Computed values

Calculations on rock salt niobium mononitride (P = 9 GPa) with PBEsol yield a density of states at the Fermi energy of 0.419 states/eV per atom and a mean Fermi speed of 9.100 10⁵ m/s.
With PBE, we obtain for lithium chloride (LiCl) [No. 186] (P = 3 GPa) an a of 3.802 Å, a unit-cell parameter c of 6.052 Å, a mass density of 1.858 g/cm^3, a mean nearest-neighbour distance of 2.307 Å, a minimum distance from Cl to its nearest neighbors of 2.307 Å and a longest Cl–neighbour distance in the first coordination sphere of 2.315 Å. In the lab, LiCl (P63mc) shows a = 3.852, c = 6.118 Å (film, 223 K, powder X-ray diffraction). In the lab, LiCl (rock salt, Fm-3m) at ambient pressure shows a density of 2.068 g/cm³ (295 K, X-ray density).
Calculations on yttrium oxyselenide (Y₂O₂Se) [No. 139] with PW91 yield a calculated band gap of 2.21 eV.
With PBEsol, we obtain for a sheet of In3AlGa2Se6 (+4.8% biaxial strain in its plane) a conduction-band effective mass of 0.17 m_e.
Calculations on VTiGe₂ [No. 25] (+0.75% shear deformation between [001] and [010]) with PBE yield a mean nearest-neighbour distance of 2.652 Å, a minimum distance from Ti to its nearest neighbors of 2.681 Å and a longest Ti–neighbour distance in the first coordination sphere of 2.946 Å.
Calculations on NbTaNa₂O₆ [No. 123] (uniaxial strain ε = +3.6% along [110]) with LDA yield an average transverse strain of -1.077 %.
With PBE, we obtain for Ti₂ZrBa₃O₉ [No. 38] (uniaxial strain ε = -1% along [100]) (remark: doubtful) a mh* (harmonic average over directions) of 1.391 m_e.
Calculations on rutile titania (+4.5% uniaxial deformation along [110], cell otherwise fixed) with GW (G₀W₀@PBE) yield a calculated band gap of 3.15 eV. Experimentally, unstrained TiO2 (rutile, P42/mnm) has a band gap of 3.05 eV.